First-principles data

4H-SiC (space group #186), (11-20) biaxial strain, ε = +1.6%; DFT (PBEsol); volume per atom 11 Å³ per atom; vs observed: unstrained SiC (51-layer polytype, R3m): volume 10.34 Å³/atom (diffraction)
trechmannite (AgAsS₂), (0001) biaxial strain, ε = +2%; DFT (PBEsol); volume per atom 21 Å³ per atom; vs observed: unstrained AgAsS2 (R-3): volume 21.44 Å³/atom (diffraction)